{"formula": "orthorhombic In2Ga3AsSb4", "sg": "Imm2, orthorhombic", "case": "(010) surface, 6.6 Å thick film", "xc": "HISS", "EA [eV]": 4.49}
{"formula": "Y3ZnAl2", "sg": "P-3m1", "xc": "DFT (r2SCAN)", "DOS within ~0.4 eV of EF [states/eV per atom]": 0.486}
{"formula": "tetragonal CaZrIr2", "sg": "P4/mmm, tetragonal", "case": "(110) surface, 6.8 Å thick film", "xc": "DFT-PBEsol", "WF [eV]": 3.86}
{"formula": "Ag2CdSnS3Se", "sg": "Cm", "xc": "hybrid DFT (HSE06)", "length of lattice vector a [Å]": 8.265, "b-axis lattice constant [Å]": 8.162, "lattice parameter c [Å]": 7.324, "ρ [g cm⁻³]": 5.050, "mean nearest-neighbour distance [Å]": 2.485, "β angle of the conventional unit cell [degrees]": 124.1}
{"formula": "tetragonal Sr2SnO4", "sg": "P42/ncm, tetragonal", "xc": "SCAN+rVV10", "remark": "doubtful: it includes the strain energy of another functional's geometry", "formation enthalpy [eV/atom]": -2.73}
{"formula": "K2ScSbTe4", "sg": "P2/m", "xc": "mBEEF", "formation enthalpy [eV/atom]": -1.02}
{"formula": "Ni3Te2Se4", "sg": "C2/m", "case": "(110) surface, 10.8 Å film", "xc": "HSEsol", "WF [eV]": 5.44}
{"formula": "triclinic W4MoGe5Si5", "sg": "P1, triclinic", "case": "Bi_Ge center (next to 2 Ge, 3 Si and 5 W), sublattice concentration 1/10", "xc": "DFT (r2SCAN)", "length of lattice vector a [Å]": 4.660, "b-axis lattice constant [Å]": 6.592, "lattice parameter c [Å]": 8.076, "avg. dopant–NN distance (10 neighbors) [Å]": 2.786, "relative change in volume per atom [%]": 2.775}
{"formula": "tetragonal YMnCrSi2", "sg": "I-4m2, tetragonal", "case": "neutral C_i center, 25 atoms per supercell, pure elements as reference", "xc": "hybrid DFT (HSE06)", "remark": "doubtful: it includes the strain energy of another functional's geometry", "defect formation enthalpy ΔHf [eV]": 2.14}
{"formula": "Pb3SeTe2", "sg": "C2/c", "xc": "PET-OMat-S (machine-learned potential)", "cell volume per atom [Å³/atom]": 33.6}
{"formula": "CaGe2O5", "sg": "P-1", "case": "Se substituting for O (site 3 of 5), 10% Se", "xc": "hybrid DFT (HSE06)", "calculated widest gap in the density of states around EF [eV]": 3.257, "calculated gap between the highest occupied and lowest unoccupied levels [eV]": 3.257}
{"formula": "triclinic Cu3Nb2O8", "sg": "P-1, triclinic", "measured": "a = 5.186, b = 5.487, c = 6.018 Å (triclinic, 300 K, neutron powder diffraction, on the paper's own axes)", "xc": "hybrid DFT (HSE06)", "remark": "not the ground state", "length of lattice vector a [Å]": 5.185, "b-axis lattice constant [Å]": 5.452, "lattice parameter c [Å]": 6.082}